{"formula": "Ti7Co6", "sg": "R-3m, #166", "xc": "EAM (force field)", "remark": "doubtful: it relaxed to a cell whose proportions differ from the given one's by over 8%", "elastic tensor component C44 [GPa]": 26.65, "polycrystalline Poisson's ratio ν (Hill average)": 0.357, "longitudinal wave speed cL in a polycrystal [km s⁻¹]": 5.705, "isotropic aggregate VS [km s⁻¹]": 2.691, "elastic-constant Debye temperature TD [K]": 370.3}
{"formula": "ScRu4Sn6", "sg": "I-42m, #121", "xc": "GGA-PBEsol", "atomic volume [A^3/atom]": 20.4}
{"formula": "In2Al4N5As", "sg": "P3m1, #156", "case": "neutral native Al interstitial (Al_i), 48 atoms per supercell", "xc": "GGA-PBEsol", "computed energy gap between occupied and unoccupied states [eV]": 0.000}
{"formula": "ZnO", "case": "Zn-site Pt (PtZn), 1-in-18 replacement", "xc": "DD-RSH-CAM", "computed largest gap near EF [eV]": 2.808, "computed energy gap between occupied and unoccupied states [eV]": 2.808, "total spin magnetic moment of the cell [μB]": 2, "highest spin magnetic moment among all atomic sites [μB]": 1.401, "experiment": "undoped ZnO (wurtzite, P63mc): band gap 3.35 eV (300 K, direct)"}
{"formula": "AgAl5", "sg": "P3m1, #156", "case": "Al-site Cd (CdAl) (site 6 of 10), 1-in-40 replacement", "xc": "PET-MAD-S 1.6 (machine-learned potential)", "ΔE_sub [eV]": 0.57}
{"formula": "Pd2InSb", "sg": "P-6m2, #187", "case": "In-site Ga (GaIn), 1-in-8 replacement", "xc": "optB88-vdW", "remark": "doubtful: it includes the strain energy of another functional's geometry", "ΔE_sub [eV]": 0.03}
{"formula": "MgLa2Y", "sg": "I-4m2, #119", "case": "(1 0 0) surface plane, 12.3 Å slab", "xc": "HSE", "work function [eV]": 2.88}
{"formula": "Y4Ni2SnGe4", "sg": "P-1, #2", "case": "Ge-site As (AsGe) (8-fold site), 1-in-12 replacement", "xc": "r²SCAN", "lattice constant a [angstrom]": 4.218, "b lattice parameter [angstrom]": 7.130, "lattice constant c [angstrom]": 8.005, "average distance from the impurity site to the 2 nearest atoms [angstrom]": 2.486, "per-atom volume change ΔV/V0 [%]": -0.017}
{"formula": "stannite Cu2ZnGeS4", "sg": "I-42m, #121", "case": "Cu-site W (WCu), 1-in-8 replacement", "xc": "r2SCAN+D3(BJ)-ATM", "remark": "doubtful: a missing or small moment may come from starting with too little spin, or none", "ΔE_sub [eV]": 3.54}
{"formula": "La5CoAu2", "sg": "Pbam", "case": "(100) surface, 4.5 Å film", "xc": "GGA-PBEsol", "specific surface energy [J/m²]": 0.75}
{"formula": "Ag5In3", "sg": "Cmmm, #65", "case": "In-site Cd (CdIn) (next to 8 Ag and 4 In), 1-in-12 replacement", "xc": "HSE", "electronic density of states near the Fermi level (within about 0.4 eV) [states/eV per atom]": 0.255}
{"formula": "TiNbMnRu", "case": "(110) slab, ≈9 Å thick, Mn → Re substitution at the outermost Mn sites", "xc": "HSE", "electronic density of states near the Fermi level (within about 0.2 eV) [states/eV per atom]": 0.391}
{"formula": "CdHg2SSe2", "sg": "Cmc2_1, #36", "case": "(1 0 0) surface plane, 19.2 Å slab", "xc": "PET-OMAD-S (machine-learned potential)", "specific surface energy [J/m²]": 0.16}
{"formula": "Ni5SiSe2", "sg": "I4/mmm, #139", "xc": "HSE06+D3(BJ)", "remark": "doubtful: it includes the strain energy of another functional's geometry", "ΔEf [eV per atom]": -0.43}
{"formula": "Cs3KAg2As2", "sg": "Pm, #6", "xc": "HSE", "mean As–neighbor distance (2 nearest neighbors) [angstrom]": 2.549}
{"formula": "BaPdZnSb2", "sg": "P4/nmm, #129", "case": "(1 1 0) surface plane, 9.5 Å slab", "xc": "HSE03+SOC", "remark": "doubtful: it includes the strain energy of another functional's geometry", "specific surface energy [J/m²]": 0.59}
{"formula": "Co3PdNi3", "sg": "R3, #146", "case": "Pd-site Cd (CdPd), 1-in-4 replacement", "xc": "r²SCAN", "electronic density of states near the Fermi level (within about 0.4 eV) [states/eV per atom]": 0.944, "spin polarisation near the Fermi level [%]": -71.85, "total spin magnetic moment of the cell [μB]": 31.33, "highest spin magnetic moment among all atomic sites [μB]": 2.020}
{"formula": "RhBiS2", "sg": "R-3m", "case": "Se substituting for S, 1 in 14", "xc": "LDA", "electronic density of states near the Fermi level (within about 0.4 eV) [states/eV per atom]": 0.299}
{"formula": "enargite-type Cu3PSe4", "case": "Cu-site vanadium (site 1 of 2), 1-in-12 replacement", "xc": "HSE", "computed largest gap near EF [eV]": 0.722, "computed energy gap between occupied and unoccupied states [eV]": 0.722, "experiment": "undoped Cu3PSe4 (Pmn21): band gap 1.35 eV (optical band gap)"}
{"formula": "Ti2WMoTe8", "sg": "P-6m2, #187", "case": "neutral vacant Te site (VTe) (site 1 of 4), relative to the pure elements, supercell of 48 atoms", "xc": "r²SCAN", "remark": "doubtful: it includes the strain energy of another functional's geometry", "defect formation energy [eV]": 0.97}
{"formula": "IrCu2Al9", "sg": "P4/mmm, #123", "case": "neutral vacant Al site (VAl) (site 3 of 4), 48 atoms per supercell", "xc": "HSE", "electronic density of states near the Fermi level (within about 0.4 eV) [states/eV per atom]": 0.284}
{"formula": "Ca2AuO2Br", "sg": "R-3m, #166", "case": "(11-20) surface plane, 7.5 Å slab", "xc": "HISS+SOC", "VBM depth below vacuum [eV]": 5.39}
{"formula": "Ti2CF2 MXene", "case": "neutral native F interstitial (F_i), 35 atoms per supercell", "xc": "LDA", "electronic density of states near the Fermi level (within about 0.4 eV) [states/eV per atom]": 0.320}
{"formula": "HfPtPd2", "sg": "I4/mmm, #139", "xc": "HSE12s", "computed electronic band gap [eV]": 0.00}
{"formula": "Nb3SiN", "sg": "Cmcm, #63", "case": "(1 1 0) surface plane, 9.4 Å slab", "xc": "HSE", "remark": "doubtful: it includes the strain energy of another functional's geometry", "specific surface energy [J/m²]": 2.54}
{"formula": "Pt5P2", "sg": "C2/c", "case": "(001) surface, 7.3 Å film", "xc": "r²SCAN", "computed electronic band gap [eV]": 0.00}
{"formula": "SrCaAg", "sg": "C2/m, #12", "case": "(1 1 0) surface plane, 12.1 Å slab", "xc": "r²SCAN", "specific surface energy [J/m²]": 0.62}
{"formula": "Sr2IrN2", "sg": "I4/mmm, #139", "xc": "r²SCAN", "electronic density of states near the Fermi level (within about 0.2 eV) [states/eV per atom]": 0.659}
{"formula": "Hg3Zn2Te5", "sg": "C2, #5", "case": "Hg-site Ag (AgHg) (site 2 of 2), 1-in-9 replacement", "xc": "r²SCAN", "lattice constant a [angstrom]": 14.17, "b lattice parameter [angstrom]": 6.343, "lattice constant c [angstrom]": 10.02, "average distance from the impurity site to the 4 nearest atoms [angstrom]": 2.766, "per-atom volume change ΔV/V0 [%]": -0.967}
{"formula": "Ca3Y", "sg": "P4/nmm, #129", "case": "(1 0 1) surface plane, 11.1 Å slab", "xc": "v2-sregTM", "work function [eV]": 2.83}
{"formula": "CdZn3Se3Te", "sg": "R3m", "case": "Ga substituting for Cd, 1 in 4", "xc": "r²SCAN", "lattice constant a [angstrom]": 8.369, "lattice constant c [angstrom]": 10.11, "average distance from the impurity site to the 4 nearest atoms [angstrom]": 2.589, "per-atom volume change ΔV/V0 [%]": -0.277}
{"formula": "TiTaC", "sg": "R3m, #160", "case": "Ta-site Zr (ZrTa) (site 1 of 2), 1-in-8 replacement", "xc": "HSE", "ΔE_sub [eV]": 0.02}